First-principles data

Formula & Symmetry & Case & Functional & Result & lab value \\
\hline
MgCdTe2 & P4/mmm & -1% uniaxial strain along [001] & PBEsol & computed energy gap 0.00 eV & - \\
L10 iron palladium & - & - & LAK & net magnetization 1.74 μB/atom & Fe0.5Pd0.5 (alloy, Fm-3m): saturation moment per atom 1.604 μB \\
rutile MgF2 & P42/mnm & on the lattice of FeF2 & PBE+U & computed lowest direct band-gap energy E_dir 5.895 eV & unstrained MgF2 (P42/mnm): band gap 12.2 eV \\
hexagonal lithium chloride & No. 186 & +1.6% uniaxial strain along [0001], other dimensions held & PBE & E_strain 0.445 meV atom⁻¹; axial stress under uniaxial loading (tensile positive) 0.600 GPa & - \\